First-principles data

Task: estimate the r2SCAN meta-GGA result for monoclinic Cu2VO7P in #8.
Answer: elastic stiffness constant C46 21.3 GPa

Q: What does r²SCAN+rVV10 give for L10 AgSbTe2?
A: The ρλ figure of merit along the worst transport axis is 25.4 ×10⁻¹⁶ Ω m².

Q: What does r²SCAN+rVV10 give for ZnSnSbP in Cc?
A: The electron density-of-states effective mass is 0.10 mₑ, the CB effective density of states at 300 K is 8.2e+17 cm⁻³, the splitting between the lowest and second-lowest conduction bands is 0.21 eV, the effective mass of holes is 0.22 mₑ, the hole density-of-states effective mass is 0.50 mₑ and the 300 K effective density of valence-band states NV is 8.9e+18 cm⁻³.

Task: estimate the r2SCAN meta-GGA result for tetragonal AuNiY2C in #123.
Answer: hyperbolic window width 0.00 eV and avg. Im ε_inter for λ from 800 to 2500 nm 21

Q: What does r2SCAN meta-GGA give for tetragonal Sn2La3 in #127?
A: The formation enthalpy is -0.84 eV per atom.

Q: What does r2SCAN meta-GGA give for rhombohedral Ni3Se8 in #148?
A: The elastic stiffness constant C11 is 113 GPa, the elastic stiffness constant C12 is 36.5 GPa, the elastic stiffness constant C13 is 36.9 GPa, the elastic stiffness constant C33 is 116 GPa, the elastic stiffness constant C44 is 44.1 GPa and the elastic stiffness constant C14 is 2.6 GPa.

Task: estimate the r²SCAN+rVV10 shifted to the HSE06 gap result for C6H5NO2S3 in P21/c.
Answer: energy at which direct absorption first reaches 1 per micrometre 3.78 eV, calculated absorption onset energy minus bandgap 0.04 eV, energy at which direct absorption first reaches 10 per micrometre 3.99 eV, coefficient of direct absorption for 589 nm light 0.00 per μm and ideal solar cell efficiency for a 0.5 μm thick absorber with direct absorption only 0.3 %

Q: What does r²SCAN+rVV10 give for tetragonal KBr2F in #123?
A: The electron density-of-states effective mass is 0.91 mₑ, the CB effective density of states at 300 K is 2.2e+19 cm⁻³, the splitting between the lowest and second-lowest conduction bands is 3.79 eV, the effective mass of holes is 1.5 mₑ, the hole density-of-states effective mass is 3.6 mₑ and the 300 K effective density of valence-band states NV is 1.7e+20 cm⁻³.

Q: What does r²SCAN+rVV10 give for NaIrCl4 in C2/m?
A: The calculated min. direct gap is 2.10 eV and the bandgap calculated with spin–orbit coupling (SOC) is 1.71 eV.

Task: estimate the r2SCAN meta-GGA result for orthorhombic Hf2Mg3Sc2 in #65.
Answer: absolute value of eQV_zz/h at the hafnium nucleus 853 MHz and highest-frequency Hf NQR line 182 MHz

Task: estimate the r2SCAN meta-GGA result for Cs2Ga2O(BO3)2 in P21/c.
Answer: atomic volume 16.3 Å³/atom
Experiment gives Cs2Ga2O(BO3)2 (P21/c) a volume of 16.25 Å³/atom (295 K, diffraction).

Task: estimate the r²SCAN+rVV10 shifted to the HSE06 gap result for monoclinic TlRb3Cl6 in #14.
Answer: refractive index n (λ → ∞) 1.73, clamped-ion dielectric permittivity ε(∞) 3.01, RI at 589 nm 1.78, birefringence Δn at long wavelengths 0.015, birefringence at 589 nm 0.016 and Abbe value 22